Simulation summary

Task: estimate the MACE-MPA-0 (machine-learned potential) result for CrW$_{2}$NbC$_{4}$ (#25).
Answer: bulk modulus 350 GPa

Q: What does EAM (force field) give for Fe$_{4}$Co$_{5}$Pt (#65)?
A: The bulk modulus is 197 GPa.

Task: estimate the MACE-MPA-0 (machine-learned potential) result for Al$_{5}$N$_{2}$P$_{2}$As (#119) (remark: doubtful: it relaxed to a cell whose proportions differ from the given one's by over 8%).
Answer: bulk modulus 105 GPa

Task: estimate the MACE-MPA-0 (machine-learned potential) result for ordered Cd$_{0.5}$Mg$_{0.5}$GeO$_{3}$ (#146).
Answer: bulk modulus 157 GPa

Task: estimate the PBEsol result for magnesium metagermanate (#155).
Answer: bulk modulus 185 GPa
As measured, MgGeO3 (ilmenite, R-3) has a bulk modulus of 187 GPa.

Task: estimate the PET-OMat-S (machine-learned potential) result for HfMoN$_{2}$ (#187).
Answer: bulk modulus 274 GPa

Q: What does LDA give for Ge$_{5}$C$_{3}$ (#215) (in the unit cell of Si$_{5}$C$_{3}$)?
A: The bulk modulus is 235 GPa.

Q: What does PBEsol give for Al2PSb (P-4m2)?
A: The bulk modulus is 68 GPa.

Task: estimate the SevenNet-0 (machine-learned potential) result for ordered WGe$_{0.5}$Si$_{1.5}$ (#65).
Answer: bulk modulus 188 GPa

Task: estimate the PBE result for beta-nickel monoaluminide (in the unit cell of IrAl).
Answer: bulk modulus 88 GPa
As measured, unstrained NiAl (Pm-3m) has a bulk modulus of 166 GPa.

Task: estimate the PET-OMat-S (machine-learned potential) result for LaTl$_{3}$ (#221) (in the unit cell of LaIn$_{3}$).
Answer: bulk modulus 59 GPa

Q: What does PET-OMat-S (machine-learned potential) give for AlVSe$_{4}$ (#82)?
A: The bulk modulus is 14 GPa.

Q: What does SevenNet-0 (machine-learned potential) give for RuNi$_{3}$CuAl$_{5}$ (#99)?
A: The bulk modulus is 150 GPa.

Q: What does MACE-MPA-0+D3(BJ) (machine-learned potential) give for scandium aluminate (#194)?
A: The bulk modulus is 199 GPa.
As measured, ScAlO3 (GdFeO3-type perovskite, Pnma) has a bulk modulus of 218 GPa (isothermal, from high-pressure compression).

Task: estimate the r2SCAN result for SiGe (P63/mmc).
Answer: bulk modulus 83 GPa

Q: What does PET-OMAD-S (machine-learned potential) give for Mg$_{5}$LaY$_{4}$ (#123)?
A: The bulk modulus is 39 GPa.

Task: estimate the r²SCAN+D3(BJ)-ATM result for ordered MgS$_{0.5}$Se$_{0.5}$ (#115).
Answer: bulk modulus 56 GPa

Q: What does PET-OMat-S (machine-learned potential) give for L12 ScPd3 (Pm-3m)?
A: The bulk modulus is 141 GPa.

Q: What does PET-OMat-S (machine-learned potential) give for ordered GaP$_{0.5}$As$_{0.25}$Sb$_{0.25}$ (#160)?
A: The bulk modulus is 59 GPa.

Task: estimate the SevenNet-0 (machine-learned potential) result for ZrTaMn (#74) (remark: doubtful: it relaxed to a cell whose proportions differ from the given one's by over 8%).
Answer: bulk modulus 172 GPa

Q: What does PET-OMat-S (machine-learned potential) give for Sc$_{2}$FeO$_{3}$S (#187) (remark: doubtful: it relaxed to a cell whose proportions differ from the given one's by over 8%)?
A: The bulk modulus is 44 GPa.

Q: What does MACE-MPA-0 (machine-learned potential) give for titanium dioxide (#136) (in the unit cell of SnO$_{2}$)?
A: The bulk modulus is 85 GPa.
In the lab, TiO2 (rutile, P42/mnm) shows a bulk modulus of 222 GPa (K' fixed at 4, high-pressure X-ray diffraction).

Task: estimate the PBEsol result for GaYN$_{2}$ (#160).
Answer: bulk modulus 129 GPa

Q: What does PET-OMat-S (machine-learned potential) give for Na$_{5}$Sr$_{2}$Bi$_{3}$ (#139)?
A: The bulk modulus is 17 GPa.